DFT results

TiHf2S4Se2 (space group Cm, #8), +1% equibiaxial strain in (001) | MACE-MPA-0+D3(BJ) (machine-learned potential) | mean atomic volume: 21.8 Å³ per atom
TaCo2Al (space group Fm-3m), +1% biaxial strain in the (001) plane | MVS | N(E) within ~0.2 eV of EF: 0.209 states/eV per atom | average vF: 4.456 10⁵ m/s | degree of spin polarisation around EF: 98.28 % | maximum spin magnetic moment on a single atom: 1.189 μB; vs experiment: unstrained TaCo2Al (Fm-3m): ordered moment 0.75 μB (for Co)
GaWI6 (space group F-43m, #216) | WC | formation energy per atom: -0.33 eV per atom
Ga2Ni (space group P4/mmm, #123) | SCAN | N(E) within ~0.2 eV of EF: 0.465 states/eV per atom | average vF: 6.836 10⁵ m/s
CrCo3Sb4 (space group P-3m1), spins up-up-down | HSE (remark: doubtful) | total energy with respect to the solution started from parallel spins: 183.9 meV per Cr atom
MnAg2SiSe4 (space group I-4, #82), cell parameters taken from Na2MnSiSe4 | r²SCAN | hole effective mass mh* harmonically averaged over directions: 0.653 m₀ | maximum spin magnetic moment on a single atom: 4.419 μB
Ag2CuIn (space group P3m1) | PET-MAD-S 1.6 (machine-learned potential) | minimum optical phonon frequency ω_min at the Γ point (imaginary modes negative): 63.70 cm⁻¹
PtSnTiSe6 (space group Cm, #8) | mBEEF (remark: doubtful: it includes the strain energy of another functional's geometry) | formation energy per atom: -0.59 eV per atom
NbAg3 (space group Fm-3m) | r²SCAN | elastic stiffness coefficient c44: 86.54 GPa | Hill-averaged Poisson ratio: 0.385
Sn8Au2Pd3Co (space group Pm, #6) | PET-OMat-S (machine-learned potential) | mean atomic volume: 22.0 Å³ per atom
In2Y6CN (space group P4/mmm, #123) | r²SCAN | mean atomic volume: 23.0 Å³ per atom
W5Ta2 (space group C2/m, #12) | r²SCAN | mean atomic volume: 16.4 Å³ per atom